Computed values

(010)-oriented YSeO₃F surface (P2₁/m, monoclinic), thickness t = 14.0 Å / DFT-r2SCAN / theoretical band gap: 4.41 eV
SnSiO₄ (C222₁, orthorhombic) / DFT-PBEsol / theoretical band gap: 2.98 eV
(112̄0)-oriented Ba₃SrPt₃ surface (R3̄, rhombohedral), thickness t = 9.3 Å / r²SCAN+SOC / work function: 2.35 eV
(101)-oriented La₂Cu₂Ga surface (P4/mbm, tetragonal), thickness t = 5.2 Å / WC / work function: 1.77 eV
ThSi2-type YSi2 (I41/amd), K substituting for Y, 10% K / HSEsol / density of states within about 0.4 eV of the Fermi level: 0.337 states/eV per atom
Sr₂Rh, slab cut parallel to the (111) plane, approximately 8 Å thick, with Ca on the outermost Sr sites / DFT-r2SCAN / work function: 2.62 eV
Ba₈Pt₃Pd₂ (C2/m, monoclinic), neutral Pd-site vacancy, 26-atom supercell, referenced to the pure elements / r²SCAN+rVV10 / formation energy: 0.67 eV
TiFeCoGa (F4̄3m, cubic) / DFT-HSE06 (remark: doubtful: it includes the strain energy of another functional's geometry) / formation energy: -0.22 eV/atom
(001)-oriented Sr₅Se₄Te surface (I4/m, tetragonal), thickness t = 12.6 Å / BEEF-vdW (remark: doubtful: it includes the strain energy of another functional's geometry) / surface energy: 0.38 J/m2
TaCoP (Pnma) / SOGGA11 / formation energy: -0.81 eV/atom
Nb₄WCr₃N₄ (Amm2, orthorhombic), neutral Cr-site vacancy (14-fold site), 24-atom supercell, referenced to the pure elements / MACE-MPA-0 (machine-learned potential) / formation energy: 2.42 eV
MnPdO₄, free-standing 2D crystal / DFT-r2SCAN / ionization potential: 8.20 eV
ZnMn₂Te₄ (I4₁/amd, tetragonal), Al-on-Zn substitution, 1 of 4 replaced / PBEsol+DMFT / largest lasting moment of a d shell in the paramagnet: 3.968 μB / largest instantaneous moment of a d shell: 4.067 μB
FeB (Cmcm, orthorhombic), Ni-on-Fe substitution, 1 of 12 replaced / AM05 (remark: doubtful: the result may owe much to the strain of another method's geometry) / net spin moment of the cell: 15.49 μB / largest spin moment on one atom: 1.557 μB
(101)-oriented Y₅Ru₄Ga surface (P4/mmm, tetragonal), thickness t = 13.3 Å / WC (remark: doubtful) / density of states within about 0.2 eV of the Fermi level: 0.699 states/eV per atom
ZrZnInAl (Pmmm, orthorhombic), Co-on-Zn substitution, 1 of 8 replaced / MACE-MPA-0 (machine-learned potential) / substitution energy: 0.35 eV
AgIn8 (I4/mmm), (100) surface, 9.8 Å film / SevenNet-0 (machine-learned potential) / surface energy: 0.26 J/m2
LaRuSi₂ (P2₁/m, monoclinic) / DFT-PBEsol / density of states within about 0.2 eV of the Fermi level: 0.423 states/eV per atom
Ru2Cu7Al3 (P3m1), Zn substituting for Cu (next to 4 Al and 10 Cu), 3.57% Zn / DFT-HSE06 / density of states within about 0.4 eV of the Fermi level: 0.327 states/eV per atom
CoNi₁₃Ge₂ (P6̄m2, hexagonal) / DFT-HSE06 (remark: doubtful: the run may have ended in a false, metastable or unconverged electronic or spin state) / density of states within about 0.4 eV of the Fermi level: 0.261 states/eV per atom / spin polarisation near the Fermi level: -18.48 %
Li₂MgGeTe₄ (I4̄, tetragonal), I-on-Te substitution, 1 of 16 replaced / TASK (remark: doubtful) / theoretical widest gap near the Fermi level: 0.750 eV
(100)-oriented CaRhAsF surface (P4/nmm, tetragonal), thickness t = 10.0 Å / DFT-r2SCAN / work function: 3.70 eV
Zr₄SeS₃ (I4mm, tetragonal) / HSEsol / density of states within about 0.4 eV of the Fermi level: 0.437 states/eV per atom
Hf₃Sb (P1, triclinic), Bi-on-Sb substitution, 1 of 8 replaced / optB88-vdW / density of states within about 0.4 eV of the Fermi level: 0.657 states/eV per atom
LaPd₅ (Cmmm, orthorhombic) / DFT-r2SCAN / theoretical band gap: 0.00 eV
Bi₂TaNbO₈ (P2, monoclinic) / DFT-PBEsol / formation energy: -2.27 eV/atom
CsLi2YBr6 (P1), Cd substituting for Li (site 2 of 2), 1 in 6 / DFT-PBEsol / net spin moment of the cell: 1 μB / largest spin moment on one atom: 0.368 μB
CrSb3S8 (R-3m), sheet, 2 layers / r²SCAN+rVV10 / cleavage energy: 0.31 J/m2
scheelite-type ScVO4 (I41/a), (001) surface, 5.3 Å film / DFT-HSE06 / theoretical smallest direct gap: 4.725 eV [measured: bulk ScVO4 (I41/amd): optical gap = 3.49 eV (77 K, lowest band of the luminescence excitation spectrum)]
CuGa₂AsSe₂ (Cmc2₁, orthorhombic) / r²SCAN+SOC / electron effective mass: 0.07 m_e
ZrNi₂Si₂ (I4/mmm, tetragonal), Li-on-Si substitution, 1 of 10 replaced / SevenNet-0 (machine-learned potential) / substitution energy: 1.68 eV
(010)-oriented LaZn₂GaAl surface (Imm2, orthorhombic), thickness t = 10.5 Å / DFT-HSE06 / theoretical band gap: 0.00 eV